Simulation summary

| Formula | Space group | Case | Method | Volume [Å³/atom] | experiment |
|---|---|---|---|---|---|
| rhombohedral HgZn4S5 | #160 | uniaxially strained by +1% along [1-100] | MACE-MPA-0 (machine-learned potential) | 22 | - |
| 2H-SnS2 | #164 | - | r2SCAN+D3(BJ) | 23 | - |
| cubic Sn5Ge3 | #215 | biaxially strained by -2.4% in the (001) plane | DFT (PBE) | 31 | - |
| hexagonal MoReS2Se2 | #187 | biaxially strained by -1% in the (0001) plane | r2SCAN+D3(BJ) | 18 | - |
| hexagonal Ta2NbN3 | #189 | - | DFT (PBEsol) | 11 | - |
| Hf5CN4 | R-3m | +3% biaxial strain in the (0001) plane | MACE-MPA-0 (machine-learned potential) | 12 | - |
| trigonal Ge5Si3 | #156 | biaxially strained by +2.4% in the (0001) plane | GFN1-xTB (tight binding) | 24 | - |
| Mg3ZnO4 | Cmmm | - | PET-OMat-S+D3(BJ) (machine-learned potential) | 9 | - |
| tetragonal Sc2PBr | #123 | - | DFT (PBE) | 19 | - |
| antiperovskite Fe3RhN | - | biaxially strained by -1% in the (001) plane | DFT (PBE) | 11 | - |
| tetragonal Ba2ScNbO6 | #123 | uniaxially strained by +1% along [110] | DFT (PBEsol) | 14 | - |
| hexagonal AlN | #194 | - | PBEsol+D3 | 8 | AlN (P63mc): volume 10.43 Å³/atom (diffraction) |
| tetragonal LaRh2As2 | #129 | biaxially strained by -0.75% in the (001) plane | PET-OMAD-S (machine-learned potential) | 18 | - |
| PSe | P-3m1 | +1.5% uniaxial strain along [11-20] | PET-OMat-S+D3(BJ) (machine-learned potential) | 20 | - |
| orthorhombic Mo6BC3 | #38 | - | DFT-LDA | 11 | - |
| hawleyite (CdS) | - | under 4 GPa pressure | DFT (PBE) | 25 | CdS (F-43m) at ambient pressure: volume 24.81 Å³/atom (diffraction) |
| CaS3 | Pmm2 | - | DFT (PBEsol) | 21 | - |
| trigonal FePtNi4 | #156 | biaxially strained by -1% in the (0001) plane | DFT (PBEsol) | 11 | - |
| orthorhombic WMo | #65 | uniaxially strained by +1.6% along [001] | PET-OMat-S (machine-learned potential) | 16 | - |
| rhombohedral FeCo | #166 | - | MACE-MPA-0 (machine-learned potential) | 12 | FeCo (Pm-3m): volume 11.66 Å³/atom (diffraction) |
| Ba2CaHf3O9 | Amm2 | +2.4% uniaxial strain along [100] | DFT (PBE) | 15 | - |
| rhombohedral InAlSb2 | #160 | uniaxially strained by -2% along [0001] | SevenNet-0+D3(BJ) (machine-learned potential) | 32 | - |
| L11 CoPt | - | AFM stacking of FM (10-11) layers | DFT (PBE) | 14 | CoPt (P4/mmm): volume 13.34 Å³/atom (diffraction) |
| tetragonal Cr2Tl | #139 | uniaxially strained by +0.5% along [001] | SevenNet-0 (machine-learned potential) | 16 | - |
| monoclinic CoNiCu | #5 | - | DFT (PBEsol) | 11 | - |
| orthorhombic ZrTi3Si8 | #21 | uniaxially strained by +1% along [100] | DFT (PBEsol) | 15 | - |
| hexagonal SmMn6Si6 | #191 | - | DFT (PBE) | 14 | - |
| orthorhombic Ta3MoSe8 | #71 | under 20 GPa pressure | r2SCAN meta-GGA | 20 | - |
| kagome LuMn6Sn6 | P6/mmm | - | PET-OMat-S (machine-learned potential) | 18 | - |
| hexagonal Ca2BiBr | #187 | - | DFT-LDA | 31 | - |
| trigonal Ru2IrCo | #156 | biaxially strained by +1% in the (0001) plane | DFT (PBE) | 14 | - |
| cubic RuRhAl2 | #225 | - | DFT (PBEsol) | 13 | - |